Calculated properties

With PBEsol, we obtain for Hf2CdP2 [P4mm] (external pressure of 10 GPa) a lattice constant a of 4.219 Å, a c-axis lattice parameter of 5.846 Å, a crystallographic density Dx of 8.478 g/cm³, a mean nearest-neighbour (NN) spacing of 2.471 Å and an average distance from the Hf site to its 4 nearest neighbors of 2.543 Å.

With LDA, we obtain for In3Ge2 [R-3m] a volume of 22 Å³/atom.

Calculations on MgOsO3 [R-3] with PET-OMat-S (machine-learned potential) yield a Hill-averaged shear modulus GH of 62.11 GPa, a Young's modulus (Voigt–Reuss–Hill average) of 166.6 GPa, an elastic stiffness constant C11 of 234.8 GPa, an elastic stiffness constant C12 of 157.0 GPa, an elastic stiffness constant C13 of 127.2 GPa and an elastic stiffness constant C33 of 284.4 GPa.

With PBE, we obtain for Cd2MgSe3 [P3m1] (under uniaxial strain of +3% in the [1-100] direction) a me* of 0.10 mₑ.

Calculations on Sb2AlP2As [P3m1] with MACE-MPA-0 (machine-learned potential) (remark: doubtful: it relaxed to a cell whose proportions differ from the given one's by over 8%) yield a ΔEf of -0.1 eV per atom.

Calculations on CoNiAl2 [Pmmm] with PET-OMat-S (machine-learned potential) yield a total energy with respect to the P2/m-ordered phase of 0.068 meV atom⁻¹.

With PBE, we obtain for AlScFe2O6 [R3] (remark: doubtful) a me* of 2.77 mₑ.

With PBEsol, we obtain for LaRu2Ge2 [I4/mmm] (on the lattice of LaMn2Ge2) a density of states within about 0.2 eV of the Fermi energy of 0.671 states/eV per atom.

Calculations on ScGe2SbTe5 [P3m1] (-1% isotropic strain within the (0001) plane) with rev-vdW-DF2 yield a lattice constant a of 4.172 Å, a c-axis lattice parameter of 17.18 Å, a crystallographic density Dx of 6.090 g/cm³, a mean nearest-neighbour (NN) spacing of 2.918 Å, a minimum distance from Sc to its nearest neighbors of 2.880 Å and a maximum distance from Sc to its first-shell neighbors of 3.002 Å.

With PBE, we obtain for InSrN [P4_2/mmc] a bulk elastic modulus of 51 GPa.

With PBE, we obtain for ordered Ga0.5Al0.5P [P3m1] a minimum optical phonon frequency ω_min at the Γ point (imaginary modes negative) of 92.69 cm⁻¹ and a mean clamped-ion dielectric constant of 9.302.

Calculations on ordered Mg0.8Cd0.2O [I4/mmm] with SevenNet-l3i5 (machine-learned potential) yield a volume of 11 Å³/atom.

Calculations on HfTi6N7 [I4/mmm] (-1% biaxial strain in the (001) plane) with PBEsol yield a volume of 10 Å³/atom.

When CsAuSe (Cmcm) is measured, the volume is 35.34 Å³/atom (diffraction). Calculations on CsAuSe [Cmcm] with MACE-MPA-0 (machine-learned potential) (remark: doubtful: it relaxed to a cell whose proportions differ from the given one's by over 8%) yield a volume of 39 Å³/atom.

Calculations on BaMg2Bi2 [P-3m1] (under uniaxial strain of +2.4% in the [0001] direction) with GW (G0W0 from LDA) yield a calculated bandgap energy of 1.1 eV.

Calculations on Nb2W3 [Fmmm] (-3% biaxial strain in the (001) plane) with AM05 yield a volume of 16 Å³/atom.